First-principles data

r²SCAN gives ordered Sc0.625Al0.375N [C2/m, no. 12] a mean atomic volume of 10.3 Å³/atom.

GGA-PBEsol predicts that Al1 In2 N4 Y1 [I-4m2, no. 119] has a mean atomic volume of 12.1 Å³/atom.

GGA-PBEsol gives ordered Ba0.5Ca0.5NbO3 [P4/mmm, no. 123] (-1% (001) biaxial strain) a mean atomic volume of 12.9 Å³/atom.

revPBE predicts that Nb [Im-3m, no. 229] has a mean atomic volume of 18.4 Å³/atom. In the lab, Nb (Im-3m) shows a volume of 18.07 Å³/atom (diffraction).

GGA-PBE predicts that chalcopyrite ZnSiP2 [I-42d] has a mean atomic volume of 19.4 Å³/atom.

GGA-PBE predicts that Mg3 Se1 Te2 [C222, no. 21] has a mean atomic volume of 28.1 Å³/atom.

SevenNet-0 (machine-learned potential) predicts that ordered Si0.5Ge0.5 [Cm, no. 8] has a mean atomic volume of 21.9 Å³/atom.

PET-OMat-S (machine-learned potential) predicts that O2 Si1 [P6222, no. 180] (+2% (11-20) biaxial strain) has a mean atomic volume of 14.3 Å³/atom. In the lab, unstrained O2 Si1 (P6222) shows a volume of 13.23 Å³/atom (diffraction).

GGA-PBEsol predicts that Mo1 Si4 Ta1 Ti2 [Pmm2, no. 25] (+0.75% (001) biaxial strain) has a mean atomic volume of 14.9 Å³/atom.

PET-OMAD-S+D3(BJ) (machine-learned potential) gives Al1 O4 Rb1 Si1 [P63, no. 173] a mean atomic volume of 14.7 Å³/atom.

r²SCAN gives As1 Cl1 Mg1 Zn1 [P3m1, no. 156] (under 4.5 GPa) a mean atomic volume of 21.7 Å³/atom.

WC predicts that Ni3 Pt1 [Pmmm, no. 47] (+0.8% axial strain in the [010] direction) has a mean atomic volume of 11.8 Å³/atom.

PET-MAD-S 1.6 (machine-learned potential) gives Ga5 In1 N6 [Cm, no. 8] a mean atomic volume of 12.0 Å³/atom.

r²SCAN gives Ge1 Si1 W1 [Cmcm, no. 63] (+1% (010) biaxial strain) a mean atomic volume of 14.5 Å³/atom.

MEAM (force field) gives Cu3Au-type PdCu3 (initialized in Pm-3m symmetry) a mean atomic volume of 12.0 Å³/atom. Measurements on it find a volume of 12.56 Å³/atom (diffraction).

SevenNet-0 (machine-learned potential) predicts that In1 Pd2 Sr2 [C2/c, no. 15] (+3% (100) biaxial strain) has a mean atomic volume of 27.0 Å³/atom. Experiment gives unstrained In1 Pd2 Sr2 (C2/c) a volume of 25.54 Å³/atom (diffraction).